With PBEsol, we obtain for TaPt2 (space group Immm, #71) a density of states within about 0.2 eV of the Fermi level of 0.507 states/eV per atom, a mean Fermi velocity of 6.221 10⁵ m/s, a shear modulus (Hill average) of 121.7 GPa, a Young's modulus (Hill average) of 319.5 GPa, a Drude plasma energy (mean over directions) of 6.075 eV and a resistivity times mean free path, ρλ (mean over directions) of 9.261 10⁻¹⁶ Ω m².

Calculations on Ta2NbW3C4 (space group Pm) with PBEsol yield a mean distance from Nb to its 3 nearest neighbours of 2.163 Å and a mean distance from W to its 3 nearest neighbours of 2.117 Å.

Experimentally, Mo2N (phase not stated) has a formation enthalpy of -19.5 kcal/mol (298 K). With r2SCAN, we obtain for Mo2N (space group P63/mmc, #194) a formation energy of -0.35 eV/atom.

Calculations on ZnIrF6 (space group R-3, #148) with r2SCAN (remark: without LO-TO splitting) yield a highest zone-center phonon of 638 cm-1.

Calculations on AuPd2In (space group I4/mmm, #139) with r2SCAN yield a density of states within about 0.2 eV of the Fermi level of 0.254 states/eV per atom, a Drude plasma energy (mean over directions) of 6.725 eV, a Drude plasma energy (in the basal plane) of 5.809 eV, a Drude plasma energy (along c) of 8.258 eV, a resistivity times mean free path, ρλ (mean over directions) of 11.88 10⁻¹⁶ Ω m² and a resistivity times mean free path, ρλ (in the basal plane) of 15.40 10⁻¹⁶ Ω m².

Calculations on ordered In0.2Al0.8Sb (space group I-4, #82) with r2SCAN+D3(BJ) yield a calculated band gap of 1.47 eV.

With LDA, we obtain for cubic CaZrF6 (space group Fm-3m) a static dielectric constant of 5.7.

Calculations on CdSiN2 (space group I-42d, #122) (-1.2% biaxial strain in the (001) plane) with LDA yield a static dielectric constant of 10.5.

Experimentally, unstrained Bi2O2Se (I4/mmm) has a volume of 18.49 Å³/atom (diffraction). Calculations on Bi2O2Se (space group I4/mmm) (-0.5% uniaxial strain along [100]) with r2SCAN yield a volume of 18.6 Å³/atom.

With r2SCAN, we obtain for CoNi2 (space group I4/mmm) (-1% biaxial strain in the (001) plane) a volume of 10.5 Å³/atom.

Calculations on Ti6Nb4CoPd (space group I4/mmm, #139) (+1% biaxial strain in the (110) plane) with MS0 yield a density of states within about 0.4 eV of the Fermi level of 1.268 states/eV per atom, an energy relative to the unstrained cell of 0.375 meV/atom and a mean in-plane stress, positive in tension of 0.805 GPa.

Calculations on V2CuCS2 (space group P3m1, #156) with PBEsol yield a density of states within about 0.2 eV of the Fermi level of 0.447 states/eV per atom, a shear modulus (Hill average) of 82.20 GPa, a Young's modulus (Hill average) of 213.4 GPa, an elastic constant C11 of 267.9 GPa, an elastic constant C12 of 96.89 GPa and an elastic constant C13 of 136.3 GPa.